Simulation summary

At the r²SCAN+U shifted to the HSE06 gap level, Ga2CrSbO8 in Cmmm shows a static refractive index n(0) of 2.53, a high-frequency dielectric constant of 6.38, a 589 nm refractive index of 3.47, a birefringence in the long-wavelength limit of 0.495, an optical anisotropy Δn (589 nm) of 1.190 and an E_onset (direct absorption, α = 1/μm) of 1.82 eV. At the r²SCAN+U shifted to the HSE06 gap level, Mn3Cr3Sb2O16 in Cm shows a static refractive index n(0) of 2.57, a high-frequency dielectric constant of 6.61, a 589 nm refractive index of 2.44, a birefringence in the long-wavelength limit of 0.625, an optical anisotropy Δn (589 nm) of 0.440 and an E_onset (direct absorption, α = 1/μm) of 1.18 eV. According to r²SCAN+U shifted to the HSE06 gap, KV4O8 in C2/m has a static refractive index n(0) of 2.57, a high-frequency dielectric constant of 6.59, a 589 nm refractive index of 2.49, a birefringence in the long-wavelength limit of 0.274, an optical anisotropy Δn (589 nm) of 0.685 and an E_onset (direct absorption, α = 1/μm) of 1.57 eV. At the r²SCAN+rVV10 shifted to the HSE06 gap level, CsIn7S9 in Pmmn shows a static refractive index n(0) of 2.48, a high-frequency dielectric constant of 6.17, a 589 nm refractive index of 2.67, a birefringence in the long-wavelength limit of 0.163, an optical anisotropy Δn (589 nm) of 0.262 and an E_onset (direct absorption, α = 1/μm) of 2.67 eV. At the r²SCAN shifted to the HSE06 gap level, BiGa2OF7 in Imm2 shows a static refractive index n(0) of 1.61, a high-frequency dielectric constant of 2.58, a 589 nm refractive index of 1.63, a birefringence in the long-wavelength limit of 0.026, an optical anisotropy Δn (589 nm) of 0.030 and a constringence of 44. According to r²SCAN+U shifted to the HSE06 gap, NaCoPaO4 in Imma has a static refractive index n(0) of 1.91, a high-frequency dielectric constant of 3.63, a 589 nm refractive index of 1.94, a birefringence in the long-wavelength limit of 0.152, an optical anisotropy Δn (589 nm) of 0.164 and a constringence of 34. According to r²SCAN+rVV10 shifted to the HSE06 gap, C12H14AgN3O3S in Pc has a static refractive index n(0) of 1.82, a high-frequency dielectric constant of 3.30, a 589 nm refractive index of 1.88, a birefringence in the long-wavelength limit of 0.340, an optical anisotropy Δn (589 nm) of 0.386 and a constringence of 11. According to r²SCAN shifted to the HSE06 gap, Ba2VN3 in Cmcm has a static refractive index n(0) of 2.54, a high-frequency dielectric constant of 6.47, a 589 nm refractive index of 2.92, a birefringence in the long-wavelength limit of 0.081, an optical anisotropy Δn (589 nm) of 0.286 and an E_onset (direct absorption, α = 1/μm) of 2.16 eV. At the r²SCAN+U shifted to the HSE06 gap level, YCrGeO5 in Pbam shows a static refractive index n(0) of 1.98, a high-frequency dielectric constant of 3.92, a 589 nm refractive index of 2.01, a birefringence in the long-wavelength limit of 0.059, an optical anisotropy Δn (589 nm) of 0.065 and a constringence of 42. According to r²SCAN+rVV10 shifted to the HSE06 gap, C8H20Cl3NPd in C2/m has a static refractive index n(0) of 1.66, a high-frequency dielectric constant of 2.77, a 589 nm refractive index of 1.69, a birefringence in the long-wavelength limit of 0.149, an optical anisotropy Δn (589 nm) of 0.177 and a constringence of 29. According to r²SCAN+rVV10 shifted to the HSE06 gap, C18H16S2 in P-1 has a static refractive index n(0) of 2.07, a high-frequency dielectric constant of 4.29, a 589 nm refractive index of 2.35, a birefringence in the long-wavelength limit of 0.758, an optical anisotropy Δn (589 nm) of 1.256 and an E_onset (direct absorption, α = 1/μm) of 2.43 eV. At the r²SCAN shifted to the HSE06 gap level, BaGa2Ge2O8 in P21/c shows a static refractive index n(0) of 1.66, a high-frequency dielectric constant of 2.77, a 589 nm refractive index of 1.68, a birefringence in the long-wavelength limit of 0.011, an optical anisotropy Δn (589 nm) of 0.012 and a constringence of 50. According to r²SCAN+rVV10 shifted to the HSE06 gap, TlThCl5 in Immm has a static refractive index n(0) of 1.70, a high-frequency dielectric constant of 2.89, a 589 nm refractive index of 1.73, a birefringence in the long-wavelength limit of 0.048, an optical anisotropy Δn (589 nm) of 0.053 and a constringence of 29. At the r²SCAN shifted to the HSE06 gap with spin–orbit coupling level, Rb2CeU3O12 in R-3m shows a static refractive index n(0) of 1.96, a high-frequency dielectric constant of 3.84, a 589 nm refractive index of 2.03, a birefringence in the long-wavelength limit of 0.027, an optical anisotropy Δn (589 nm) of 0.025 and a constringence of 16. According to r²SCAN shifted to the HSE06 gap with spin–orbit coupling, PbPa2Se6 in P-31m has a static refractive index n(0) of 2.97, a high-frequency dielectric constant of 8.82, a 589 nm refractive index of 3.62, a birefringence in the long-wavelength limit of 0.140, an optical anisotropy Δn (589 nm) of 0.423 and an E_onset (direct absorption, α = 1/μm) of 1.43 eV. At the r²SCAN shifted to the HSE06 gap level, NH4ZnBP2O8 in P-1 shows a static refractive index n(0) of 1.55, a high-frequency dielectric constant of 2.41, a 589 nm refractive index of 1.56, a birefringence in the long-wavelength limit of 0.015, an optical anisotropy Δn (589 nm) of 0.015 and a constringence of 85. At the r²SCAN+rVV10 shifted to the HSE06 gap level, wurtzite ZnTe shows a static refractive index n(0) of 2.71, a high-frequency dielectric constant of 7.33, a 589 nm refractive index of 2.96, a birefringence in the long-wavelength limit of 0.023, an optical anisotropy Δn (589 nm) of 0.022 and an E_onset (direct absorption, α = 1/μm) of 2.42 eV. Experimentally, ZnTe (F-43m) has a refractive index of 2.98 (at 632 nm) and an electronic permittivity of 7.28. According to r²SCAN+rVV10 shifted to the HSE06 gap, C10H8N2O4 in P21 has a static refractive index n(0) of 1.79, a high-frequency dielectric constant of 3.21, a 589 nm refractive index of 1.85, a birefringence in the long-wavelength limit of 0.304, an optical anisotropy Δn (589 nm) of 0.358 and a constringence of 18. At the r²SCAN+rVV10 shifted to the HSE06 gap level, C19H10ClNO4 in Cc shows a static refractive index n(0) of 2.02, a high-frequency dielectric constant of 4.10, a 589 nm refractive index of 2.37, a birefringence in the long-wavelength limit of 0.574, an optical anisotropy Δn (589 nm) of 0.628 and an E_onset (direct absorption, α = 1/μm) of 1.98 eV. According to r²SCAN+rVV10 shifted to the HSE06 gap, K4SiS4 in P42/nmc has a static refractive index n(0) of 1.86, a high-frequency dielectric constant of 3.46, a 589 nm refractive index of 1.91, a birefringence in the long-wavelength limit of 0.006, an optical anisotropy Δn (589 nm) of 0.007 and a constringence of 24. According to r²SCAN shifted to the HSE06 gap, NaLaNb4O12 in I4/mmm has a static refractive index n(0) of 2.22, a high-frequency dielectric constant of 4.94, a 589 nm refractive index of 2.31, a birefringence in the long-wavelength limit of 0.003, an optical anisotropy Δn (589 nm) of 0.001 and a constringence of 18. According to r²SCAN shifted to the HSE06 gap with spin–orbit coupling, K3PbMg2Cl9 in P-3m1 has a static refractive index n(0) of 1.73, a high-frequency dielectric constant of 2.98, a 589 nm refractive index of 1.76, a birefringence in the long-wavelength limit of 0.039, an optical anisotropy Δn (589 nm) of 0.044 and a constringence of 28. According to r²SCAN shifted to the HSE06 gap, ZnAl2B28 in P1 has a static refractive index n(0) of 3.08, a high-frequency dielectric constant of 9.47, a 589 nm refractive index of 3.37, a birefringence in the long-wavelength limit of 0.102, an optical anisotropy Δn (589 nm) of 0.118 and an E_onset (direct absorption, α = 1/μm) of 1.67 eV. According to r²SCAN shifted to the HSE06 gap, InS in R-3m has a static refractive index n(0) of 3.25, a high-frequency dielectric constant of 10.6, a 589 nm refractive index of 3.97, a birefringence in the long-wavelength limit of 0.479, an optical anisotropy Δn (589 nm) of 0.552 and an E_onset (direct absorption, α = 1/μm) of 1.49 eV. At the r²SCAN shifted to the HSE06 gap level, AgIrF6 in C2/m shows a static refractive index n(0) of 2.17, a high-frequency dielectric constant of 4.72, a birefringence in the long-wavelength limit of 0.340, an optical anisotropy Δn (589 nm) of 1.795, an E_onset (direct absorption, α = 1/μm) of 1.51 eV and a calculated onset energy in excess of the band gap Eg of 0.05 eV. According to r²SCAN+rVV10 shifted to the HSE06 gap, K2YSbTe4 in P2/m has a static refractive index n(0) of 3.00, a high-frequency dielectric constant of 9.00, a 589 nm refractive index of 3.97, a birefringence in the long-wavelength limit of 0.392, an optical anisotropy Δn (589 nm) of 1.173 and an E_onset (direct absorption, α = 1/μm) of 1.95 eV. At the r²SCAN shifted to the HSE06 gap with spin–orbit coupling level, NaBiMgS3 in P21/m shows a static refractive index n(0) of 2.88, a high-frequency dielectric constant of 8.31, a 589 nm refractive index of 3.51, a birefringence in the long-wavelength limit of 0.242, an optical anisotropy Δn (589 nm) of 0.505 and an E_onset (direct absorption, α = 1/μm) of 1.77 eV. According to r²SCAN shifted to the HSE06 gap, SiPN3 in P21 has a static refractive index n(0) of 1.94, a high-frequency dielectric constant of 3.77, a 589 nm refractive index of 1.97, a birefringence in the long-wavelength limit of 0.096, an optical anisotropy Δn (589 nm) of 0.107 and a constringence of 48. According to r²SCAN shifted to the HSE06 gap, BaRu(BO3)2 in R-3 has a static refractive index n(0) of 2.13, a high-frequency dielectric constant of 4.54, a 589 nm refractive index of 4.24, a birefringence in the long-wavelength limit of 0.380, an optical anisotropy Δn (589 nm) of 3.085 and an E_onset (direct absorption, α = 1/μm) of 2.10 eV. According to r²SCAN+rVV10 shifted to the HSE06 gap, CeScI6 in P-31m has a static refractive index n(0) of 2.02, a high-frequency dielectric constant of 4.10, a 589 nm refractive index of 2.12, a birefringence in the long-wavelength limit of 0.117, an optical anisotropy Δn (589 nm) of 0.180 and an E_onset (direct absorption, α = 1/μm) of 2.40 eV. According to r²SCAN+rVV10 shifted to the HSE06 gap, CsLiHg2Cl6 in R-3 has a static refractive index n(0) of 1.76, a high-frequency dielectric constant of 3.09, a 589 nm refractive index of 1.80, a birefringence in the long-wavelength limit of 0.031, an optical anisotropy Δn (589 nm) of 0.037 and a constringence of 26. According to r²SCAN shifted to the HSE06 gap, SrCaMnS3 in Pnma has a static refractive index n(0) of 2.25, a high-frequency dielectric constant of 5.06, a 589 nm refractive index of 2.36, a birefringence in the long-wavelength limit of 0.032, an optical anisotropy Δn (589 nm) of 0.045 and a constringence of 15.